hexagonal BN: theory against experiment

### C33
| source | value | notes |
|---|---|---|
| rev-vdW-DF2 | 36.2 GPa | calculated |
| GFN1-xTB (tight binding) | 10.65 GPa | calculated |
| r²SCAN+rVV10 | 37.2 GPa | calculated |
| LDA | 29.63 GPa | calculated |
| measured | 27 GPa | hexagonal layered, inelastic x-ray scattering |
| measured | 32 GPa | hexagonal |
| measured | 27.6 GPa | hexagonal layered, Brillouin scattering |

### Young's modulus
| source | value | notes |
|---|---|---|
| r²SCAN+D4 | 242 GPa | calculated |
| GFN1-xTB (tight binding) | 197.6 GPa | calculated |
| rev-vdW-DF2 | 227.8 GPa | calculated |
| LDA | 232.2 GPa | calculated |
| r²SCAN+rVV10 | 245 GPa | calculated |
| measured | 33.9 GPa | hexagonal, ceramic, 297 K, hot-pressed, 97% BN, perpendicular to molding pressure |
| measured | 85.91 GPa | hexagonal, ceramic, 296 K, hot-pressed, anisotropic, parallel direction |

### Cohesive energy
| source | value | notes |
|---|---|---|
| the RPA on formation and cohesion (on r²SCAN's orbitals) | 6.48 eV/atom | calculated |
| diffusion Monte Carlo on cohesion (with LDA's fixed nodes) | 6.85 eV/atom | calculated |
| AFQMC | 6.767 eV/atom | calculated |
| r²SCAN+rVV10 | 6.96 eV/atom | calculated |
| measured | 6.6 eV per atom | hexagonal |

### Poisson's ratio
| source | value | notes |
|---|---|---|
| r²SCAN+rVV10 | 0.22 | calculated |
| rev-vdW-DF2 | 0.226 | calculated |
| LDA | 0.221 | calculated |
| GFN1-xTB (tight binding) | 0.24 | calculated |
| measured | 0.2 | hexagonal (h-BN) |

### Longitudinal speed of sound
| source | value | notes |
|---|---|---|
| r²SCAN+rVV10 | 10.9 km/s | calculated |
| measured | 5.03 km/s | hexagonal |

### Bulk modulus
| source | value | notes |
|---|---|---|
| LDA | 147.1 GPa | calculated |
| GFN1-xTB (tight binding) | 126.5 GPa | calculated |
| r²SCAN+D4 | 142 GPa | calculated |
| rev-vdW-DF2 | 138.5 GPa | calculated |
| r²SCAN+rVV10 | 145 GPa | calculated |
| measured | 36.5 GPa | hexagonal |
| measured | 27.4 GPa | hexagonal layered, AA' stacking, 300 K, high-pressure powder XRD in diamond anvil cell |
| measured | 25.6 GPa | hexagonal layered, AA' stacking |
| measured | 36.7 GPa | h-BN |